At the CHGNet 0.3.0+D3(BJ) (machine-learned potential) level, tetragonal barium titanate (-2% biaxial strain in the (001) plane) shows a volume of 12.9 Å³/atom. Measurements on unstrained BaTiO3 (P4mm) find a volume of 12.85 Å³/atom (diffraction).